Computed values

Within r2SCAN, In_Sn (site 1 of 4) in ordered Sn0.5Ge0.125Si0.375 [No. 160] (+1% equibiaxial strain parallel to (0001), In doping level 6.25%) is found to have an average DOS within approximately ±0.4 eV of the Fermi level of 0.155 states/eV per atom.

rock-salt YN [Fm-3m] was studied in PBE, where its polycrystalline longitudinal sound velocity equals 7.440 km/s, its vt (polycrystal) equals 4.570 km/s and its θD^el equals 612.3 K.

Within PET-MAD-S 1.6 (machine-learned potential), ordered Zn0.25Cd0.75Te0.5Se0.5 [No. 42] is found to have a bulk modulus of 44 GPa.

Within PBEsol, a (110)-cut slab of lithium tetrafluoroaluminate (LiAlF4) (around 9 Å in thickness) is found to have an ionisation energy of 9.7 eV.

Within PBE, neutral N_i in silver (Ag) (vs. pure elements, 27 atoms/cell) (remark: doubtful) is found to have an E_f of 3.1 eV.

The (11-20) surface of Si2CGe [R3m] (10.1 Å film) was studied in RPBE, where its work function equals 4.3 eV.

In_Mg in magnesium silicon nitride (MgSiN2) [No. 166] (site fraction 1/7) was studied in PBE, where its lattice parameter a equals 2.885 Å, its c lattice constant equals 15.03 Å, its mean dopant–neighbour distance over the 6 closest atoms equals 2.295 Å and its lattice volume change on a per-atom basis equals 4.920 %.

Neutral P_i in In2GaB3N3P3 [No. 157] (supercell of 36 atoms) was studied in r2SCAN (remark: doubtful), where its net spin magnetization integrated over the cell equals 0.904 μB.

The (110) surface of Fe2PtPd [Pmmm] (8.7 Å film) was studied in revPBE, where its work function equals 4.7 eV.

Within LDA, Ta_Sc in ScHf5 [No. 189] (site fraction 1/6) is found to have an average DOS within approximately ±0.4 eV of the Fermi level of 0.867 states/eV per atom.

copper germanide (Cu3Ge) [No. 187] was studied in PBEsol, where its lattice parameter a equals 2.691 Å and its c lattice constant equals 8.197 Å.

A (001)-oriented surface of RhCo [No. 12] (7.9-Å-thick slab) was studied in PBEsol, where its surface energy per unit area equals 2.7 J m⁻².

Within LDA, a (100)-cut slab of PdNiGe2 (around 9 Å in thickness, indices relative to the ordered structure's axes, outermost Ni exchanged for Pt) is found to have a work function of 5.0 eV.

ZrGa2-type TiAl2 was studied in r2SCAN, where its average DOS within approximately ±0.2 eV of the Fermi level equals 0.406 states/eV per atom.

Neutral V_Ru in pyrite-type ruthenium disulfide (supercell of 24 atoms) was studied in r2SCAN, where its average outward displacement of the defect's nearest neighbors equals 0.061 Å and its largest displacement magnitude among host-lattice atoms equals 0.062 Å.

La3AgGeS7 [No. 173] was studied in PBE, where its lattice parameter a equals 10.50 Å and its c lattice constant equals 5.898 Å. In the lab, it shows a = 10.36 Å (hexagonal).

Within RPBE, a (11-20)-oriented surface of GaAlNAs [No. 156] (7.1-Å-thick slab) is found to have a conduction band minimum below the vacuum level of 4.3 eV.

Within PBE, a (111)-oriented surface of cubic diamond (carbon) (H-capped slab of thickness 6.2 Å) is found to have a conduction band minimum below the vacuum level of 1.0 eV.

Within r2SCAN, a (001)-oriented surface of pyrite-type rhodium ditelluride (9.6-Å-thick slab) is found to have an average DOS within approximately ±0.2 eV of the Fermi level of 0.477 states/eV per atom.

Within PBEsol, ordered Cd0.75Hg0.25S [No. 215] is found to have a theoretical density of 5.534 g/cc, an average nearest-neighbor distance ⟨dNN⟩ of 2.529 Å, a lattice parameter a of 5.847 Å, an average distance between Hg and its 4 nearest neighbours of 2.549 Å and an average distance between Cd and its 4 nearest neighbours of 2.526 Å.

The (010) surface of In4P2AsSb [Cm] (6.4 Å film) was studied in PBE, where its ionisation energy equals 4.8 eV.

A (001)-oriented surface of rock-salt zirconium carbide [No. 225] (9.3-Å-thick slab) was studied in r2SCAN, where its work function equals 3.9 eV. Experimentally, ZrC (Fm-3m) has a work function of 3.5 eV.

Neutral Sb_As (site 2 of 3) in ordered AlP0.2As0.6Sb0.2 [No. 160] (vs. pure elements, 70 atoms/cell) was studied in SevenNet-0 (machine-learned potential), where its E_f equals 0.7 eV.

Within PBEsol, a (100)-oriented surface of GaAl2N2As [No. 119] (5.1-Å-thick slab) is found to have a work function of 4.0 eV.

VTaO4 [No. 51] was studied in MACE-MPA-0 (machine-learned potential), where its Γ-point frequency of the computational cell's topmost phonon branch equals 972.5 cm-1.

Within PBE+D3, In5AlAs2Sb4 [No. 6] is found to have an average volume per atom of 33 Å³/atom.

Within r2SCAN, Co substituting for Fe in marcasite FeTe2 [Pnnm] (12.5% Co) is found to have a lattice parameter a of 5.259 Å, a lattice parameter b of 6.242 Å, a c lattice constant of 3.880 Å, a mean dopant–neighbour distance over the 6 closest atoms of 2.577 Å and a lattice volume change on a per-atom basis of 0.392 %.

VPBr [No. 186] was studied in PBE+D3(BJ), where its calculated band-gap energy equals 0.0 eV.

A (11-20)-oriented surface of L11 PtPd [No. 166] (5.5-Å-thick slab) was studied in PBEsol, where its average nearest-neighbor distance ⟨dNN⟩ equals 2.601 Å, its extent of the slab's atomic coordinates along the surface normal equals 4.140 Å and its shortest interatomic contact equals 2.551 Å.

Within PBEsol, a (110)-oriented surface of CoNi [No. 123] (5.2-Å-thick slab) is found to have a magnetization M of 1.3 μB/atom.

The (100) surface of In2O3 [C2/m] (11.6 Å film) was studied in r2SCAN, where its average nearest-neighbor distance ⟨dNN⟩ equals 2.089 Å, its extent of the slab's atomic coordinates along the surface normal equals 10.26 Å and its shortest interatomic contact equals 2.049 Å.

Within LDA, BaSnS2 [No. 14] is found to have a formation energy per atom of -1.5 eV atom⁻¹.